Computed values

Task: estimate the revPBE0 result for Lu-site Ru in M-type LuTaO₄ (C2/c) (site fraction 1/4).
Answer: calculated largest energy gap near the Fermi level 3.305 eV, calculated energy of the lowest unoccupied state relative to the highest occupied state 3.305 eV, total spin magnetic moment of the cell 1 Bohr magnetons and maximum atom-resolved spin moment 0.753 Bohr magnetons

Q: What does HSE06 give for a neutral S vacancy (site 1 of 6) in BaBS3 (P1) (30-atom cell)?
A: The calculated largest energy gap near the Fermi level is 2.477 eV and the calculated energy of the lowest unoccupied state relative to the highest occupied state is 2.477 eV.

Q: What does HISS give for InGaBAs₃ (P1)?
A: The calculated largest energy gap near the Fermi level is 0.915 eV and the calculated energy of the lowest unoccupied state relative to the highest occupied state is 0.915 eV.

Task: estimate the PBEsol result for Si-site B in Ag₂CdSiSe₂Te₂ (C2) (site fraction 1/4).
Answer: calculated largest energy gap near the Fermi level 0.354 eV and calculated energy of the lowest unoccupied state relative to the highest occupied state 0.000 eV

Q: What does r2SCAN give for Zn-site Pt (site 1 of 3) in 6H-ZnS (P6₃mc) (Pt doping level: 4.17%) (remark: doubtful: the moment doesn't fit the electron count, so bands are partly filled on this k-mesh)?
A: The calculated largest energy gap near the Fermi level is 1.228 eV and the calculated energy of the lowest unoccupied state relative to the highest occupied state is 0.000 eV.
Experiment gives undoped ZnS (6H, P63mc) a band gap of 3.84 eV.

Task: estimate the DD-r2SCANH result for tetragonal zircon BiVO₄ (I4₁/amd).
Answer: calculated largest energy gap near the Fermi level 4.374 eV and calculated energy of the lowest unoccupied state relative to the highest occupied state 4.374 eV

Q: What does HSE06 give for a neutral Se vacancy (3-fold site) in Ga2SSe2 (Cm) (30-atom cell)?
A: The calculated largest energy gap near the Fermi level is 0.865 eV and the calculated energy of the lowest unoccupied state relative to the highest occupied state is 0.865 eV.

Task: estimate the HSE06+D3(BJ) result for Ge-site Zn in GeS₂ (P4₂/nmc) (site fraction 1/8).
Answer: calculated largest energy gap near the Fermi level 2.076 eV and calculated energy of the lowest unoccupied state relative to the highest occupied state 0.000 eV
In experiments on undoped GeS2 (amorphous), the optical gap is 3.15 eV.

Q: What does DD-PBE0 give for Sr substituting for Ti in anatase TiO2 (I41/amd) (1 in 10) (remark: doubtful: the cell's symmetry or starting geometry may have kept it from a lower structure)?
A: The calculated largest energy gap near the Fermi level is 3.521 eV and the calculated energy of the lowest unoccupied state relative to the highest occupied state is 3.521 eV.
Experimentally, undoped TiO2 (anatase, I41/amd) has a band gap of 3.2 eV.

Task: estimate the HSE06+D3(BJ) result for P substituting for Sb (site 3 of 4) in Bi2Sb4Se4Te5 (P1) (1 in 8).
Answer: calculated largest energy gap near the Fermi level 0.252 eV and calculated energy of the lowest unoccupied state relative to the highest occupied state 0.252 eV

Q: What does PBEsol give for Ba₅Bi₂OSe (P4/mmm)?
A: The calculated largest energy gap near the Fermi level is 0.383 eV and the calculated energy of the lowest unoccupied state relative to the highest occupied state is 0.383 eV.

Q: What does AM05 give for In₂Al₂PAs₃ (P3m1)?
A: The calculated largest energy gap near the Fermi level is 0.549 eV and the calculated energy of the lowest unoccupied state relative to the highest occupied state is 0.549 eV.